Simulation summary

Crystal & Symmetry & System & Theory & Remark & Result & measured \\
\hline
elpasolite Cs₂AgBiBr₆ & - & - & HSE06@PBE & - & computed band gap E_g 2.16 eV & optical gap = 1.87 eV (an indirect gap, at room temperature, from the optical absorption onset) \\
MgRuGa & I4mm & - & PBEsol & - & V/N 15.2 Å^3/atom & - \\
Nb2TiSiC4 & P3m1 & +4.5% shear strain between [1-100] and [0001] & PBEsol & without LO-TO splitting & top zone-centre optical mode 706 cm⁻¹ & - \\
ZrTi₂Ni₃Si₃ & P3m1 & +1.5% biaxial strain in the (0001) plane & PBEsol & - & V/N 14.9 Å^3/atom & - \\
Na2YCuI5Br & P1 & - & HSE06 & - & computed E_g (direct) 3.998 eV & - \\
Fe₂Co & P-3m1 & - & r2SCAN & without LO-TO splitting & top zone-centre optical mode 305 cm⁻¹ & - \\
ordered Al₀.₅Ga₁.₅Se₃ & P1 & - & PBEsol & doubtful & ⟨ε_∞⟩ 7.692; long-wavelength index of refraction (isotropic average) 2.773 & - \\
β-Ga2Se3 & Cc & - & r2SCAN & - & a 6.723 angstrom; unit-cell parameter b 11.81 angstrom; lattice parameter c 6.693 angstrom; crystallographic density D_x 4.964 g cm⁻³; average distance from each atom to its closest neighbor 2.385 angstrom; lattice angle β of the conventional cell 108.6 degrees & a = 6.661, b = 11.652, c = 6.649 Å (X-ray powder diffraction, on the paper's own axes) \\
MgHgZnTe3 & Cm & - & PET-OMAD-S (machine-learned potential) & - & V/N 31.9 Å^3/atom & - \\
Ca₂Pt₃Ag & R-3m & - & PBEsol & - & V/N 18.8 Å^3/atom & - \\
Hf₂SnPtSe₈ & P3m1 & - & HSEsol & - & computed band gap E_g 0.66 eV & - \\
CdZn4S5 & R3m & - & r2SCAN & without LO-TO splitting & top zone-centre optical mode 346 cm⁻¹ & - \\
Ta₂BeNb₃ & R-3m & - & OFR2 & - & average DOS within approximately ±0.2 eV of the Fermi level 0.907 states/eV per atom & - \\
BiGaO₃ & Cm & - & MACE-MPA-0 (machine-learned potential) & - & V/N 13.8 Å^3/atom & - \\
MoB4 & P63/mmc & - & r2SCAN & - & V/N 8.2 Å^3/atom & - \\
HfNbW₂C₄ & Pmm2 & - & LDA & - & average DOS within approximately ±0.2 eV of the Fermi level 0.394 states/eV per atom & - \\